compound, space group, system, method, remark, result, measured
Ti2Pt2Se5Te3, P3m1, -, rVV10, -, average DOS within approximately ±0.4 eV of the Fermi level 0.545 states/eV per atom; spin polarization near the Fermi level 9.18 %; largest local magnetic moment (spin contribution) 0.195 μB, -
Ti5Al2CN2, R-3m, "neutral N vacancy, 40 atoms/cell", HSE06 hybrid DFT, -, average DOS within approximately ±0.4 eV of the Fermi level 0.335 states/eV per atom, -
Pt9ZnIn2, P4/mmm, "neutral In antisite on the Pt site (site 3 of 4), pure-element reservoirs, 24-atom supercell", GGA-PBEsol, -, formation enthalpy 0.0 eV, -
Au2Al, Pnma, "(001) surface, 4.4 Å film", HSE06 hybrid DFT, doubtful, average DOS within approximately ±0.2 eV of the Fermi level 0.409 states/eV per atom, -
Ta4Cr2C3, P3m1, -, GGA-PBEsol, -, average DOS within approximately ±0.4 eV of the Fermi level 0.429 states/eV per atom, -
RhCo2, Fd-3m, "Rh-site Pd, substituted fraction x = 1/8", r2SCAN meta-GGA, -, average DOS within approximately ±0.4 eV of the Fermi level 0.807 states/eV per atom; spin polarization near the Fermi level -70.03 %; total spin magnetic moment of the cell 37.66 μB; largest local magnetic moment (spin contribution) 2.080 μB, -
VWRu, -, "(100)-oriented film, ≈8 Å thick, Ru → Ni substitution at the outermost Ru sites", DFT-LDA, -, work function φ 3.6 eV, -
calcium hexafluorozirconate, Cmme, -, BEEF-vdW, -, computed widest band gap in the vicinity of the Fermi level 6.470 eV; computed ε(lowest unoccupied) − ε(highest occupied) 6.470 eV, -
Sc3Ti5N8, R-3m, -, GGA-PBEsol, -, C33 506.8 GPa; C44 206.0 GPa; isotropic Poisson ratio (VRH) 0.207, -
In2Ga2AsSb3, Amm2, -, DFT-LDA, -, G_VRH 27.81 GPa; VRH Young's modulus 71.03 GPa; isotropic Poisson ratio (VRH) 0.277; Vickers hardness (empirical model) 4.199 GPa, -
Sc2C3N6, R32, -, r2SCAN meta-GGA, -, C33 361.6 GPa; C44 30.52 GPa; isotropic Poisson ratio (VRH) 0.344; longitudinal acoustic velocity (polycrystalline average) 7.793 km/s; polycrystalline transverse sound velocity 3.805 km/s; θD from elastic constants 532.4 K, -
CdHgS2, Pna2_1, "S-site Se (site 2 of 2), substituted fraction x = 1/16", MS0, doubtful: it includes the strain energy of another functional's geometry, energy of substitution 0.0 eV, -
CuClI (100) surface, P-1, d_slab = 16.2 Å, GGA-PBEsol, -, work function φ 6.0 eV, -
GaAl5P3As3, Pm, "neutral H at an interstitial site, pure-element reservoirs, 24-atom supercell", PBEsol+D3(BJ), doubtful: it includes the strain energy of another functional's geometry, formation enthalpy 1.5 eV, -
UPS, P4/nmm, "neutral P vacancy, 24 atoms/cell", HSE12, -, largest local magnetic moment (spin contribution) 2.352 μB, -
Mg5Zr4, I4/mmm, "(110) surface, 13.9 Å film", SevenNet-l3i5 (machine-learned potential), -, surface energy per unit area 1.2 J m-2, -
Tl4PbTe3, I4/mcm, -, HSE06 hybrid DFT, -, computed widest band gap in the vicinity of the Fermi level 0.438 eV; computed ε(lowest unoccupied) − ε(highest occupied) 0.438 eV, "band gap = 0.19 eV (tetragonal, single crystal, ellipsometry / UV-vis diffuse reflectance)"
Mg2Hg2SeTe3, Pm, -, vdW-DF3-opt2, -, E_f -0.5 eV/atom, -
Mn6Al2GaB6, C2/m, -, SevenNet-l3i5 (machine-learned potential), -, E_f -0.5 eV/atom, -
YAgOSe, R-3m, "(11-20) surface, 9.9 Å film", TASK, -, electron affinity 3.1 eV, -
AgAl8 (100) surface, I4/mmm, d_slab = 12.8 Å, HSE06 hybrid DFT, -, computed band-gap energy 0.0 eV, -
Pd2Au8Ag (001) surface, C2/m, d_slab = 12.3 Å, GGA-PBEsol, -, average DOS within approximately ±0.2 eV of the Fermi level 0.346 states/eV per atom, -
InGaSeTe, P6_3mc, -, HISS+SOC, -, computed min. direct gap 1.562 eV; mh* (harmonic average over directions) 0.270 m_0, -
Ta3Fe, Pm-3n, "neutral Fe vacancy, 32 atoms/cell", r2SCAN meta-GGA, -, average outward relaxation of the first-neighbor shell around the defect 0.053 Å; greatest distance moved by any host atom 0.057 Å, -